1. alpha-gallium mononitride, +4.5% biaxial strain in the (0001) plane, other dimensions held: GFN1-xTB (tight binding) energy relative to the unstrained structure 34.80 meV per atom, mean in-plane stress σ∥ (positive = tensile) 8.596 GPa
2. ordered AlP₀.₂₅As₀.₇₅ (Amm2, orthorhombic): LDA (remark: doubtful: it includes the strain energy of another functional's geometry) energy per atom referenced to the I4̄2m atomic arrangement 2.657 meV per atom
3. Co₄HfZrSi₄ (C2/m, monoclinic): PBEsol (remark: doubtful: it includes the strain energy of another functional's geometry) formation enthalpy -0.8 eV/atom
4. perovskite barium metastannate, -2.4% biaxial strain in the (110) plane: PET-OMAD-S (machine-learned potential) (remark: without LO-TO splitting) highest Γ-point phonon frequency 705 cm⁻¹ [experiment: BaSnO3 (cubic perovskite, Pm-3m): highest zone-centre phonon 723 cm⁻¹ (single crystal, LO3 mode, flux-grown, far-IR spectroscopy)]
5. Ti₃Mo₃C₂N₄ (P3̄m1, trigonal): PBEsol formation enthalpy -0.7 eV/atom
6. RuIrNiSi₆ (I4mm, tetragonal), at 4.5 GPa: LDA density of states within about 0.2 eV of the Fermi energy 0.407 states/eV per atom
7. Mn3S4 (Fd-3m): LDA (remark: not the ground state) density of states within about 0.4 eV of the Fermi energy 0.703 states/eV per atom, spin polarisation in the vicinity of the Fermi level -61.52 %, highest spin magnetic moment among all atomic sites 3.882 μB
8. SnZrS₂Se₂ (P3̄m1, trigonal): PBE+D3(BJ) formation enthalpy -0.9 eV/atom
9. ZrTaAl2 (P3m1): PET-MAD-S 1.6 (machine-learned potential) formation enthalpy -0.1 eV/atom
10. LuSnPBr (R3m, rhombohedral), -1.5% uniaxial strain along [0001]: rVV10 mean transverse normal strain 0.275 %
11. Mg₂ZnO₃ (C2/m, monoclinic), -3% biaxial strain in the (001) plane, other dimensions held: PBE0@PBE calculated lowest direct bandgap 6.134 eV
12. SnSi₅ (P3m1, trigonal): PET-MAD-S 1.6 (machine-learned potential) bulk modulus B 76 GPa
13. W₂Mo₂S₃Se₅ (P3m1, trigonal): PBE+D3(BJ) unit-cell parameter a 3.230 Å, cell length c 24.99 Å, crystallographic density Dx 7.727 g/cm^3, mean distance to the closest neighbouring atom 2.469 Å, shortest W–neighbor distance in the first coordination shell 2.415 Å, d_max from W to its first coordination shell 2.535 Å
14. HfTi₂V₃N₆ (C2/m, monoclinic): PET-OMAD-S (machine-learned potential) lowest zone-center optical phonon frequency (negative if imaginary) -113.1 cm⁻¹
15. LaBiAl₂O₆ (R32, rhombohedral): WC calculated lowest direct bandgap 2.628 eV
16. Mg₄TeO₇ (F4̄3m, cubic), -3.6% biaxial strain in the (001) plane: PET-OMat-S (machine-learned potential) energy relative to the unstrained structure 13.02 meV per atom, mean in-plane stress σ∥ (positive = tensile) -4.447 GPa
17. ZrMoO₅ (Pm, monoclinic), -2% biaxial strain in the (010) plane: MACE-MPA-0 (machine-learned potential) energy relative to the unstrained structure 11.07 meV per atom, mean in-plane stress σ∥ (positive = tensile) -6.335 GPa
18. HfZr₂TiO₈ (C2/m, monoclinic): PBEsol orientationally averaged effective hole mass (harmonic average) 2.125 m_0
19. InAlSb2 (P-4m2), -0.5% uniaxial strain along [100]: GW (G0W0@LDA) calculated band-gap energy 1.0 eV
20. alpha-Zr₂N₂S: r2SCAN (remark: without LO-TO splitting) highest Γ-point phonon frequency 590 cm⁻¹
21. tantalum monophosphide (P6̄m2, hexagonal), -2.25% biaxial strain in the (11-20) plane: PBEsol calculated band-gap energy 0.0 eV [experiment: unstrained TaP (I41md): band gap 0 eV (metallic, no gap)]
22. InGaNAs (P3m1, trigonal): PBE volume 20 Å³ per atom
23. FePb2 (P42/mnm): PBEsol volume 24 Å³ per atom
24. Si₂CGe (Pm, monoclinic), -2.25% biaxial strain in the (001) plane, other dimensions held: r2SCAN density of states within about 0.4 eV of the Fermi energy 0.118 states/eV per atom
25. layered hexagonal aluminium nitride, -0.75% biaxial strain in the (10-10) plane: PBE cell length c 4.155 Å, crystallographic density Dx 3.446 g/cm^3, mean distance to the closest neighbouring atom 1.912 Å, shortest N–neighbor distance in the first coordination shell 1.912 Å, d_max from N to its first coordination shell 2.078 Å, strain perpendicular to the (101̄0) plane 0.674 % [experiment: unstrained AlN (hexagonal, P63mc): density 3.26 g/cm³ (theoretical)]
26. Hf₂Pt₂S₇Se (Cm, monoclinic): r2SCAN orientationally averaged effective hole mass (harmonic average) 0.719 m_0
27. SnSi4C5 (Imm2): PBEsol longitudinal acoustic velocity (polycrystalline average) 9.813 km s⁻¹, shear sound speed (polycrystalline) 6.086 km s⁻¹, Debye temperature ΘD from the average sound velocity 890.2 K
28. CSi2O6 (C2): SevenNet-l3i5 (machine-learned potential) (remark: without LO-TO splitting) highest Γ-point phonon frequency 1149 cm⁻¹
29. PdCo₃GeSi₃ (R3, rhombohedral): r2SCAN+rVV10 density of states within about 0.2 eV of the Fermi energy 0.411 states/eV per atom
30. InAlO₃ (P6₃/mmc, hexagonal): r2SCAN crystallographic density Dx 5.801 g/cm^3, mean distance to the closest neighbouring atom 1.936 Å, unit-cell parameter a 3.251 Å, cell length c 11.87 Å, average distance from the In site to its 6 nearest neighbors 2.170 Å
31. ordered In₀.₅Al₀.₅N (P3m1, trigonal), +1% uniaxial strain along [0001]: PET-MAD-S 1.6 (machine-learned potential) volume 13 Å³ per atom
32. CoNiAl (Cm), +1% biaxial strain in the (001) plane: PET-OMat-S (machine-learned potential) energy relative to the unstrained structure 1.713 meV per atom, mean in-plane stress σ∥ (positive = tensile) 2.301 GPa